compound; space group; case; experiment; functional; result
ZnCdSn₂O₆; R3; -; -; PBEsol+D3(BJ); computed lowest direct bandgap 0.969 eV
SrTa₂O₆; P3̄1m; biaxially strained by -1.2% in the (101̄0) plane; unstrained SrTa2O6 (orthorhombic, Pnma): band gap 4.4 eV; DFT-HSE06; "computed lowest direct bandgap 6.044 eV; elastic strain energy 2.444 meV atom⁻¹; mean in-plane stress (negative in compression) -2.046 GPa"
Mg₆Zn₃HgS₂Te₈; Cm; biaxially strained by +1% in the (100) plane; -; DFT-HSE06; "computed lowest direct bandgap 1.411 eV; elastic strain energy 1.424 meV atom⁻¹; mean in-plane stress (negative in compression) 0.740 GPa"
CuCN; P6mm; (112̄0)-plane biaxial strain: +2.4%, cell clamped out of plane; -; DFT-HSE06; "computed lowest direct bandgap 3.671 eV; harmonic mean of the directional hole effective masses 2.216 m_e"
SiO₂; Ia3̄d; (111)-plane biaxial strain: +1.5%, cell clamped out of plane; unstrained SiO2 (P42/mnm): optical gap 8.75 eV (single crystal, 290 K, optical absorption threshold); DFT-PBEsol; computed lowest direct bandgap 5.579 eV
C₆Al₂Cl₁₀N₂S₄; P1̄; P = 1.5 GPa; -; r2SCAN+D3(BJ); computed lowest direct bandgap 0.940 eV
Hf2GeSiO8; P-4m2; +1.5% biaxial strain in the (001) plane; -; GW (G0W0@PBEsol); computed lowest direct bandgap 5.307 eV
GeBi₆Te₁₀; R3̄m; -; -; HSE06+D3(BJ); computed lowest direct bandgap 0.955 eV
chalcopyrite CuBSe₂; -; biaxially strained by -4.5% in the (001) plane; -; SOGGA11-X; "computed lowest direct bandgap 4.754 eV; median optical transition energy 8.123 eV"
TiSSe; I2₁2₁2₁; [010] axis strained uniaxially by +1%; -; DFT-HSE06; computed lowest direct bandgap 2.206 eV
Cd3Be2STe4; Cm; +1.5% shear strain between [010] and [100]; -; DFT-HSE06; "computed lowest direct bandgap 1.988 eV; elastic strain energy 0.335 meV atom⁻¹; τ 0.260 GPa"
ordered As₂S₁.₅Te₁.₅; -; ultrathin sheet, strained -1.5% along both in-plane axes; -; HSE06@PBE; computed lowest direct bandgap 1.582 eV
Te₂SeSO₈; Cm; -; -; DD-r2SCANH; computed lowest direct bandgap 5.301 eV
stannite Cu₂ZnSiTe₄; I4̄2m; -; band gap 1.47 eV (stannite, 300 K, direct); optB88-vdW; computed lowest direct bandgap 0.282 eV
C₂₃H₁₁F₅O₂S₂; P1̄; P = 2 GPa; -; MS0; computed lowest direct bandgap 1.566 eV
BaSr₃O₃; Imm2; biaxially strained by +1% in the (001) plane; -; DFT-r2SCAN; computed lowest direct bandgap 0.434 eV
Pb₂Zn₅S₇; R3m; -; -; HISS; "computed lowest direct bandgap 1.349 eV; harmonic mean of the directional hole effective masses 2.406 m_e"
CaBi₂HfO₆; P6̄m2; -; -; DFT-PBEsol; computed lowest direct bandgap 0.584 eV
CH₄N₂S; P2₁/c; -; -; mTASK; computed lowest direct bandgap 6.154 eV
Na2MgHgF6; R3; -; -; evGW0@r2SCAN; computed lowest direct bandgap 6.408 eV
C4H9NO4Se; Pc; at 4 GPa; -; HSE06+D3; computed lowest direct bandgap 4.992 eV
CTe₂; Pbcn; biaxially strained by +0.8% in the (001) plane; -; HSEsol; "computed lowest direct bandgap 1.617 eV; harmonic mean of the directional hole effective masses 0.492 m_e"
Mg3Hg2Se5; R3m; -; -; TASK; computed lowest direct bandgap 1.057 eV
half-Heusler TiPtSn; F-43m; -; -; DFT-HSE06; computed lowest direct bandgap 2.211 eV